First-principles data

DFT (PBE) gives the (11-20) surface of δ-WN in P-6m2 (5.7 Å film) a ⟨dNN⟩ of 2.110 angstrom, a geometric slab thickness excluding atomic radii of 4.142 angstrom and a minimum nearest-neighbour distance of 2.091 angstrom. DFT (PBEsol) predicts that the point defect Ge_Si (next to 6 Co, 1 Rh and 6 Si) in rhombohedral RhCo3Si4 in R3, #146 (site fraction 1/16) (remark: doubtful: it includes the strain energy of another functional's geometry) has a substitutional energy of 0.83 eV. MACE-MPA-0+D3(BJ) (machine-learned potential) gives monoclinic ordered Sn0.5Si0.5O2 in Pc, #7 an enthalpy of formation of -2.23 eV per atom. DFT (PBEsol) gives monoclinic Cu3Al2(001) in C2/m, #12 (4.3-Å-thick slab) an electron work function of 4.22 eV. revPBE gives hexagonal MoPb2 in P6422, #181 a theoretical band gap of 0.00 eV. Measurements on K (Im-3m) find a volume of 75.62 Å³/atom (diffraction). DFT (PBE) gives dhcp K in P63/mmc, #194 a V/N of 72.1 Å³ per atom. DFT (PBE) predicts that monoclinic AgAuIn2N2I2 in C2, #5 has a V/N of 25.2 Å³ per atom. r2SCAN meta-GGA gives Ga substituting for Si (site 1 of 8) in Pt5Pd2NiSi8 in Pm (6.25% Ga) an average DOS within approximately ±0.4 eV of the Fermi level of 0.231 states/eV per atom. DFT (PBE) predicts that Mg substituting for Zn in InGaZnO4 in R3m (1 in 4) has a substitutional energy of -2.62 eV. r2SCAN meta-GGA gives cubic YBi3Cl12 in Im-3m, #229 a harmonic average of the effective mass of holes over crystal directions of 0.255 m₀. PET-OMat-S (machine-learned potential) predicts that a sheet of 1T-NbS2 in P-3m1 (1 layer) (remark: doubtful: it includes the strain energy of another functional's geometry) has an enthalpy of formation of -0.98 eV per atom. MACE-MPA-0 (machine-learned potential) predicts that monoclinic PtPdSi2 in P21/m, #11 (remark: without LO-TO splitting) has a maximum zone-center phonon frequency (no LO-TO splitting) of 349 cm-1. WC predicts that orthorhombic ordered AgCuZn0.5Cd0.5 in Imm2, #44 has an average DOS within approximately ±0.4 eV of the Fermi level of 0.343 states/eV per atom. DFT (PBEsol) gives CsRbSnIBr5 in Imm2 a density ρ of 4.439 g/cm³, a ⟨dNN⟩ of 2.919 angstrom, a cell length a of 7.686 angstrom, a unit-cell edge length b of 7.760 angstrom, a c-axis lattice parameter of 10.83 angstrom and a ⟨dNN⟩ for I of 2.834 angstrom. PBEsol+SOC gives NaCl-type AlAs(001) (10.5-Å-thick slab) an average DOS within approximately ±0.2 eV of the Fermi level of 0.387 states/eV per atom. DFT (PBEsol) predicts that a (100) slab of WO2 (≈10-Å-thick layer) has an average DOS within approximately ±0.2 eV of the Fermi level of 0.333 states/eV per atom.